- Sc5AsSe4 (105) surface (Immm): r²SCAN surface formation energy 0.53 J m⁻²
- defect chalcopyrite CdIn2Te4 (I-4): HSEsol atomic volume 34.6 Å³ per atom; vs measured: volume = 34.10 Å³/atom (diffraction)
- Al2SiTe (I-42d), gap: HSE06, wavelength: 1550, thickness: 500: r2SCAN with spin-orbit coupling, by independent particles and with the shift to HSE06's gap, where absorption reaches 1 per μm (remark: 1.04 eV above the gap) photon energy at which the absorption coefficient reaches 1 μm⁻¹ with spin-orbit coupling 2.50 eV
- Cd3Te2S (P3m1): r²SCAN bulk modulus B 45 GPa
- SrTeO4 (Pbcn): r2SCANh theoretical minimum direct band gap 4.22 eV, theoretical Eg (with SOC) 4.21 eV, density ρ 5.05 g/cm³, E_hull (compound itself excluded from the hull) -112 meV per atom
- ZrMn6GaSn5 (P-6m2): r2SCAN+DMFT at 600 K with a fixed double counting visible light transmittance of a 10 nm metal film (DMFT) 20 %, paramagnetic gap from the DMFT optics calculation 0.0 eV, ∫σ_DMFT(ω)dω/∫σ_band(ω)dω for ħω below 0.5 eV 64 %, α_DMFT(λ = 5000 nm) 20.2 per μm, DMFT-calculated reflectivity R at λ = 5000 nm 78 %, solar absorptance αs of a planar surface (DMFT) 43.5 %
- K2MnCr2S6 (Cm): r²SCAN shear modulus 28 GPa, Young's modulus 71 GPa
- hafnium diarsenide (Pnma): r2SCAN+rVV10 net magnetic moment μ 0.00 Bohr magnetons per atom